First-principles data

* K2NaAlAs2 (space group Ibam): r2SCAN+rVV10 mass density 2.89 g/cc, energy above the convex hull of competing phases -64 meV/atom, E_coh 2.87 eV atom⁻¹ [experiment: density 2.85 g/cm³ (orthorhombic, X-ray density)]
* β-Sr2SiO4 (space group P21/c), (10-1) surface: r2SCAN energy change upon CO adsorption on a metal or metalloid ion -0.28 eV
* K4Ni3O6 (space group P1): r2SCAN+U maximum local moment m_max 0.79 μB, spontaneous magnetization 0.00 T, energetic preference for ferromagnetism over the lowest-lying alternative ordering -2 meV per magnetic atom
* gurimite (barium orthovanadate): G₀W₀@r2SCAN calculated Eg^G₀W₀ 6.15 eV [experiment: band gap 3.8 eV (powder, diffuse reflectance)]